How well do first-principles methods describe Rb2Ca2(SO4)3 (P213)?

Volume: calculated: r²SCAN 15.71 Å³/atom | experiment: 15.46 Å³/atom (293 K, diffraction)